Computed values

[DFT-LDA] calcium ruthenium lead oxide CaRuPb₂O₆ (R3̄), ε_[11̄00] = +4.5%, uniaxial: magnetic moment = 0.1 μ_B/atom
[OFR2] intermetallic NiZn₂In (P6₃/mmc): average DOS within approximately ±0.2 eV of the Fermi level = 0.285 states/eV per atom
[r2SCAN meta-GGA] indium aluminum arsenide InAlAs₂ (P3m1): atomic volume = 26 Å^3/atom
[PET-OMAD-S (machine-learned potential)] strontium magnesium sulfide Sr₂MgS₃ (P3̄m1): lowest zone-centre optic mode frequency (negative when imaginary) = 89.93 cm^-1
[r2SCAN meta-GGA] niobium lead carbide Nb₄PbC₂ (R3̄m): atomic volume = 16 Å^3/atom
[r2SCAN meta-GGA] intermetallic CrRhPd₆ (P4/mmm), -3% (110) biaxial strain, out-of-plane dimension fixed (remark: doubtful): average DOS within approximately ±0.4 eV of the Fermi level = 1.265 states/eV per atom, maximum atom-resolved spin moment = 3.272 μ_B, energy difference ΔE with respect to the unstrained lattice = 35.28 meV/atom, mean in-plane stress σ∥ (positive = tensile) = -13.95 GPa
[LDA (VWN)] Cu3Au-type NiPt₃: average DOS within approximately ±0.2 eV of the Fermi level = 1.613 states/eV per atom, spin polarization near the Fermi level = -41.54 %, maximum atom-resolved spin moment = 0.673 μ_B
[r2SCAN meta-GGA] intermetallic Ca₂Pd₆Ga (C2/m), ε_[100] = +1%, uniaxial: longest Pd–X distance (X = first-shell neighbor) = 3.213 Å, average Poisson strain = -0.338 %
[DFT (PBEsol)] In₂GaBN₄ (Amm2): calculated Eg = 0.3 eV
[PET-OMat-S (machine-learned potential)] MgB4 (Pnma), +3.6% biaxial strain in the (001) plane: energy difference ΔE with respect to the unstrained lattice = 20.35 meV/atom, mean in-plane stress σ∥ (positive = tensile) = 9.789 GPa
[r2SCAN meta-GGA] strontium zinc oxide SrZnO₂ (R3̄m), (101̄0) biaxial strain, ε = +1%: harmonic average of the effective mass of holes over crystal directions = 1.417 mₑ, energy difference ΔE with respect to the unstrained lattice = 1.539 meV/atom, mean in-plane stress σ∥ (positive = tensile) = 1.398 GPa
[BEEF-vdW] hafnium tantalum niobium carbide HfTa₂NbC₃ (R3m) (remark: doubtful: it includes the strain energy of another functional's geometry): heat of formation = -0.6 eV atom⁻¹
[r2SCAN meta-GGA] MgZnO2 (C2/m), -1.5% biaxial strain in the (001) plane: a = 19.36 Å, cell parameter along the b axis = 2.953 Å, unit-cell parameter c = 5.238 Å, calculated density = 5.421 g cm⁻³, mean distance to the closest neighbouring atom = 2.089 Å, minimum first-shell coordination distance d_min of Zn = 2.103 Å
[r²SCAN+D3(BJ)] Ta₂Se₈ICl (P1): atomic volume = 26 Å^3/atom
[PET-MAD-S 1.6 (machine-learned potential)] cesium technetium fluoride Cs₂TcF₆ (P3̄m1): atomic volume = 19 Å^3/atom [measured: volume = 18.66 Å³/atom (200 K, diffraction)]
[Stillinger-Weber (force field)] mercury zinc selenide Hg₃Zn₂Se₅ (Cm): lowest zone-centre optic mode frequency (negative when imaginary) = 48.95 cm^-1
[DFT-LDA] intermetallic NbAg₃ (P4/nmm), ε_[001] = -1%, uniaxial: average DOS within approximately ±0.2 eV of the Fermi level = 0.426 states/eV per atom, energy difference ΔE with respect to the unstrained lattice = 0.646 meV/atom, longitudinal stress in uniaxial tension (+) or compression (−) = -1.261 GPa
[r2SCAN meta-GGA] Zr2CrIr2CuGa2 (P-4m2): average DOS within approximately ±0.2 eV of the Fermi level = 0.378 states/eV per atom, spin polarization near the Fermi level = 86.62 %, maximum atom-resolved spin moment = 3.311 μ_B
[HSE06 hybrid DFT] rubidium rhodium oxide Rb₃RhO₄ (I4/mmm), ε_[100] = -1%, uniaxial: maximum atom-resolved spin moment = 0.918 μ_B
[DFT (PBEsol)] sigma-phase Ta₂Al, (110) biaxial strain, ε = +1.2%: average DOS within approximately ±0.4 eV of the Fermi level = 0.637 states/eV per atom, energy difference ΔE with respect to the unstrained lattice = 5.133 meV/atom, mean in-plane stress σ∥ (positive = tensile) = 4.083 GPa
[DFT (PBEsol)] Ta₇Co₆ μ phase, ε_[0001] = +3%, uniaxial: average DOS within approximately ±0.4 eV of the Fermi level = 1.139 states/eV per atom, energy difference ΔE with respect to the unstrained lattice = 12.77 meV/atom, longitudinal stress in uniaxial tension (+) or compression (−) = 9.699 GPa
[r²SCAN-L] CaPbCl4 (C2/m) (remark: doubtful: it includes the strain energy of another functional's geometry): heat of formation = -2.0 eV atom⁻¹
[r²SCAN+D3(BJ)] ZrHfS₃Se (Cm): heat of formation = -1.8 eV atom⁻¹
[EAM (force field)] Co4NiCu3 (R-3m), +1% biaxial strain in the (10-10) plane, other dimensions held: energy difference ΔE with respect to the unstrained lattice = 2.508 meV/atom, mean in-plane stress σ∥ (positive = tensile) = 3.360 GPa